DFT results

formula & symmetry & case & measured & theory & remark & result \\
\hline
RuGe$_{2}$ & Cmce & - & - & DFT-r2SCAN & - & lattice constant a 11.82 Å; b 5.724 Å; c lattice constant 5.731 Å; ρ$_{calc}$ 8.437 g cm⁻³; average nearest-neighbor distance 2.528 Å; d$_{min}$(Ge–first shell) 2.468 Å \\
Cs$_{2}$VF$_{5}$ & Cmcm & - & - & DFT-r2SCAN & - & maximum local spin moment 1.840 Bohr magnetons \\
Mo$_{3}$Co & P4/mmm & cell parameters taken from Fe$_{3}$Co & - & DFT-PBE & - & average nearest-neighbor distance 2.466 Å; average distance from the Mo site to its 8 nearest neighbors 2.466 Å \\
CdSnNAs & R3m & - & - & PET-OMAD-S (machine-learned potential) & - & V/N 20.9 Å3/atom \\
lithium chromium oxide & C2/m & - & LiCrO2 (R-3m): ordered moment = 2.68 μB (for Cr, give or take 0.13) & rSCAN & - & hole conductivity effective mass (directional harmonic mean) 2.413 mₑ; maximum local spin moment 2.770 Bohr magnetons \\
TiNbN$_{2}$ & P4/mmm & - & - & DFT-r2SCAN & - & formation enthalpy -1.53 eV per atom \\
Ba2InNbO6 & P4/mmm & -0.5% biaxial strain in the (001) plane & - & vdW-DF2 & - & calculated direct gap E$_{g}$,dir 1.366 eV \\
niobium pentoxide & Cmmm & uniaxial strain ∥ [100]: +1.6% & - & DFT-PBEsol & - & E$_{strain}$ 2.451 meV per atom; applied uniaxial stress (σ > 0 for tension) 3.742 GPa \\
SnPb$_{6}$SeTe$_{6}$ & R3m & - & - & PET-OMAD-S (machine-learned potential) & - & formation enthalpy -0.38 eV per atom \\
ZnSnBr6 & - & sheet, +4% biaxial strain in its plane & - & DFT-PBEsol & - & CBM depth below vacuum 5.21 eV \\
TaW & Cmmm & - & - & PET-OMat-S (machine-learned potential) & - & V/N 17.1 Å3/atom \\
WReO$_{6}$ & P4/mmm & - & - & MACE-MPA-0 (machine-learned potential) & - & V/N 14.0 Å3/atom \\
AuIn & Cmmm & - & - & DFT-PBE & - & first-shell Au bond distance (max.) 2.862 Å \\
MnCuTe$_{2}$ & P$\bar{3}$m1 & - & - & PET-OMat-S (machine-learned potential) & - & V/N 21.9 Å3/atom \\
Ag2HgI4 & I-4 & +2.4% biaxial strain in the (001) plane, other dimensions held & Ag2HgI4 (I-4): band gap = 2.45 eV (nanostructure, diffuse reflectance) & HSE06@PBE & - & calculated electronic band gap 2.18 eV \\
α-germanium selenide & - & -1% (100) biaxial strain & - & rVV10 & - & first-shell Ge bond distance (max.) 2.629 Å; ε$_{⊥}$ (normal to the (100) plane) 0.479 % \\
L12 FeCu3 & Pm-3m & - & - & DFT (LDA) & not the ground state & electronic density of states near the Fermi level (within about 0.2 eV) 1.522 states/eV per atom; avg. Fermi velocity v$_{F}$ 1.553 10⁵ m/s; spin polarization ratio near the Fermi energy -85.94 %; maximum local spin moment 2.405 Bohr magnetons \\
CrNbS$_{4}$ & P$\bar{6}$m2 & - & - & rVV10 & doubtful & formation enthalpy -0.91 eV per atom \\
ordered MgS$_{0.2}$Se$_{0.8}$ & I$\bar{4}$m2 & - & - & WC & - & formation enthalpy -1.31 eV per atom \\
BaPbOS & R3m & - & - & RPBE & doubtful & hole conductivity effective mass (directional harmonic mean) 1.018 mₑ \\
KH2PO3S & Cm & +3% biaxial strain in the (100) plane & - & DFT-PBEsol & without LO-TO splitting & maximum zone-center phonon frequency (no LO-TO splitting) 2337 cm^-1 \\
Fe$_{3}$CoPtNi & P4mm & - & - & EAM (force field) & doubtful: it relaxed to a cell whose proportions differ from the given one's by over 8% & bulk modulus 194 GPa \\
Mg$_{3}$PAs & Pmm2 & (010)-plane biaxial strain: +3%, cell clamped out of plane & - & DFT-PBEsol & - & E$_{strain}$ 14.29 meV per atom; average in-plane normal stress (+ tensile, − compressive) 3.162 GPa \\
HfZr3O8 & P-4m2 & -1.5% biaxial strain in the (001) plane & - & DFT-PBE & - & V/N 11.2 Å3/atom \\